First-principles data

Task: estimate the DFT-HSE06 result for rhombohedral KRhS₂ [R-3m].
Answer: density ρ 3.677 g cm⁻³, nearest-neighbor distance averaged over all atoms 2.522 Å, lattice parameter a 3.641 Å, lattice parameter c 24.33 Å and average of the 2 shortest interatomic distances from the K site 2.910 Å

Q: What does r2SCAN+rVV10 give for monoclinic HfNbSe₈Zr₂ [C2/m]?
A: The density ρ is 6.135 g cm⁻³, the nearest-neighbor distance averaged over all atoms is 2.640 Å, the lattice parameter a is 12.39 Å, the cell length b is 7.401 Å, the lattice parameter c is 8.911 Å and the interaxial angle β in the conventional cell is 134.0 °.

Q: What does DFT-r2SCAN give for Sc2HfAg [P4/mmm]?
A: The density ρ is 7.256 g cm⁻³, the nearest-neighbor distance averaged over all atoms is 3.039 Å, the lattice parameter a is 3.216 Å, the lattice parameter c is 8.326 Å and the average of the 12 shortest interatomic distances from the Ag site is 3.068 Å.

Q: What does rVV10 give for GdHBr2 [P63/mmc]?
A: The density ρ is 5.757 g cm⁻³, the nearest-neighbor distance averaged over all atoms is 2.615 Å, the lattice parameter a is 3.902 Å, the lattice parameter c is 13.91 Å and the average of the 3 shortest interatomic distances from the Gd site is 2.253 Å.

Task: estimate the DFT-r2SCAN result for monoclinic Al₃CN₃Si [Pm].
Answer: density ρ 3.259 g cm⁻³, nearest-neighbor distance averaged over all atoms 1.849 Å, lattice parameter a 4.993 Å, cell length b 3.097 Å, lattice parameter c 5.373 Å and interaxial angle β in the conventional cell 90.40 °

Q: What does DFT-r2SCAN give for Cu3Al5 [Cmm2]?
A: The density ρ is 4.846 g cm⁻³, the nearest-neighbor distance averaged over all atoms is 2.612 Å, the lattice parameter a is 5.433 Å, the cell length b is 7.508 Å, the lattice parameter c is 5.469 Å and the average of the 12 shortest interatomic distances from the Cu site is 2.687 Å.

Q: What does DFT-r2SCAN give for rhombohedral As₄HgIn₄S [R3m]?
A: The density ρ is 5.862 g cm⁻³, the nearest-neighbor distance averaged over all atoms is 2.594 Å, the lattice parameter a is 4.305 Å, the lattice parameter c is 52.51 Å and the average of the 4 shortest interatomic distances from the In site is 2.629 Å.

Task: estimate the DFT-r2SCAN result for tetragonal Na₂Se₄SnZn [I-42m].
Answer: density ρ 3.968 g cm⁻³, nearest-neighbor distance averaged over all atoms 2.578 Å, lattice parameter a 5.747 Å, lattice parameter c 13.84 Å and Se–neighbour distance averaged over the 4 closest atoms 2.675 Å

Q: What does DFT-r2SCAN give for Hf3N [P6322]?
A: The density ρ is 13.13 g cm⁻³, the nearest-neighbor distance averaged over all atoms is 2.234 Å, the lattice parameter a is 5.563 Å, the lattice parameter c is 5.185 Å and the average of the 2 shortest interatomic distances from the Hf site is 2.234 Å.

Q: What does DFT-r2SCAN give for infinite-layer CuO₂Sr [P4/mmm]?
A: The density ρ is 5.780 g cm⁻³, the nearest-neighbor distance averaged over all atoms is 2.116 Å, the lattice parameter a is 3.906 Å, the lattice parameter c is 3.449 Å and the average of the 8 shortest interatomic distances from the Sr site is 2.605 Å.
Experimentally, it has a = 3.926, c = 3.432 Å (powder). Experimentally, CuO2Sr (Cmcm) has a density of 5.32 g/cm³ (single crystal, X-ray density).

Q: What does DFT-r2SCAN give for TiNb2Si2C5 [R3m]?
A: The density ρ is 4.655 g cm⁻³, the nearest-neighbor distance averaged over all atoms is 1.962 Å, the lattice parameter a is 3.245 Å, the lattice parameter c is 41.05 Å and the average of the 4 shortest interatomic distances from the Ti site is 2.025 Å.

Q: What does DFT-r2SCAN give for Mn2AuGe [P4/mmm]?
A: The density ρ is 9.791 g cm⁻³, the nearest-neighbor distance averaged over all atoms is 2.803 Å, the lattice parameter a is 4.106 Å, the lattice parameter c is 3.817 Å and the average of the 12 shortest interatomic distances from the Au site is 2.837 Å.